La₂Ge₉ (space group #59) by r2SCAN meta-GGA => volume 22.4 Å³ per atom
MgPt4In3 (space group I4/mmm) by r2SCAN meta-GGA => volume 17.2 Å³ per atom
Ca₂Ag₅Zn₂Al (space group #127) by r2SCAN meta-GGA => volume 19.5 Å³ per atom
Tb₂Co₇B₃ (space group #191) by r2SCAN meta-GGA => volume 11.5 Å³ per atom
Rb3Pr2HoTe6 (space group C2/m) by r²SCAN+rVV10 => volume 38.4 Å³ per atom
C₁₂H₁₂Fe₂O₈S₂ (space group #2) by r²SCAN+rVV10 => volume 11.5 Å³ per atom
CoRhIr (space group #44) by r2SCAN meta-GGA => volume 13.1 Å³ per atom
MgPd₂As (space group #62) by r2SCAN meta-GGA => volume 16.6 Å³ per atom
(NH₄)₂ReI₆ (space group #128) by r²SCAN+rVV10 => volume 20.8 Å³ per atom [experiment: volume 20.53 Å³/atom (diffraction)]
MoZn₃ (space group #221) by r2SCAN meta-GGA => volume 14.0 Å³ per atom
V₃FePt₆ (space group #11) by r2SCAN meta-GGA => volume 14.4 Å³ per atom
Sr₂PtAg₃ (space group #8) by r2SCAN meta-GGA => volume 24.3 Å³ per atom
C₂H₄Ba₂F₂O₆S₂ (space group #14) by r²SCAN+rVV10 => volume 12.8 Å³ per atom [experiment: volume 12.99 Å³/atom (150 K, diffraction)]
AgZn₈ (space group #139) by r2SCAN meta-GGA => volume 14.5 Å³ per atom
SrIrSn₂Ge (space group #107) by r2SCAN meta-GGA => volume 23.9 Å³ per atom
MgGa₂O₄ (space group #160) by r2SCAN meta-GGA => volume 10.2 Å³ per atom